Computed values

## orthorhombic MgZnO₂ (magnesium zinc oxide) in Pmn2₁
r²SCAN results
volume per atom: 12.3 Å^3/atom

## NiZnAl4 in I41/amd
r²SCAN results
volume per atom: 16.0 Å^3/atom

## cubic Mg₄TeSe₃ in Pm3̄m
LDA results
volume per atom: 21.0 Å^3/atom

## TiB3N4 in Pm
LDA results
volume per atom: 7.5 Å^3/atom

## Ti3Pt2CoAl3 in P-62m
mBEEF results
volume per atom: 14.8 Å^3/atom

## cubic intermetallic MgZrIrGa in F4̄3m
LDA results
volume per atom: 15.7 Å^3/atom

## orthorhombic diplatinum silicide in Immm
rVV10 results
volume per atom: 15.2 Å^3/atom
measured: Pt2Si (I4/mmm): volume 15.49 Å³/atom (diffraction)

## Sr2CuO4 in I4/mmm
MS-PBEl results
volume per atom: 13.5 Å^3/atom

## CsCl-type RuSi in Pm-3m
PET-MAD-S 1.6 (machine-learned potential) results
volume per atom: 12.4 Å^3/atom

## YZnNS in R-3m
HSE06+D3(BJ) results
volume per atom: 16.7 Å^3/atom

## tetragonal Ag₃Hg₂In₃Te₈ (silver mercury indium telluride) in P4̄
PBEsol results
volume per atom: 33.4 Å^3/atom

## hexagonal tin monoarsenide in P6₃/mmc
PBEsol results
volume per atom: 23.7 Å^3/atom

## SrMgZrPt2 in I-4m2
r2SCAN+SOC results
volume per atom: 22.6 Å^3/atom

## tetragonal LaMn₂AlGaSi in P4mm
r²SCAN results
remark: doubtful: it relaxed to a cell whose proportions differ from the given one's by over 8%
volume per atom: 19.5 Å^3/atom

## trigonal Ga₄N₃P in P3m1
GFN1-xTB (tight binding) results
volume per atom: 15.6 Å^3/atom

## tetragonal Rh₂PtInB (rhodium platinum indium boride) in P4/mmm
MACE-MPA-0 (machine-learned potential) results
volume per atom: 14.4 Å^3/atom